sulvanite-type Cu$_{3}$TaS$_{4}$ (P$\bar{4}$3m) by r2SCAN -> cell volume per atom 20.7 Å3/atom
Na$_{3}$AgAu$_{2}$Bi$_{2}$ (C2/m) by r2SCAN+rVV10 -> cell volume per atom 25.3 Å3/atom
BiTaO$_{4}$ (I4$_{1}$/a) by r2SCANh -> cell volume per atom 13.3 Å3/atom [lab value: BiTaO4 (Pnna): volume 13.72 Å³/atom (diffraction)]
ThIrSb (F$\bar{4}$3m) by r2SCAN -> cell volume per atom 25.5 Å3/atom
Cs$_{2}$Ag$_{2}$ZnP$_{2}$ (C2/m) by HSE06 -> cell volume per atom 37.2 Å3/atom
AlB2-type LuB$_{2}$, nonmagnetic calculation by r2SCAN -> cell volume per atom 11.1 Å3/atom [lab value: LuB2 (P6/mmm): volume 11.26 Å³/atom (diffraction)]
CuVOF5 (P4) by r2SCAN+U+rVV10 -> cell volume per atom 13.1 Å3/atom
Lu$_{4}$Pt$_{3}$Ge$_{2}$ (P$\bar{6}$2m) by PBE -> cell volume per atom 20.2 Å3/atom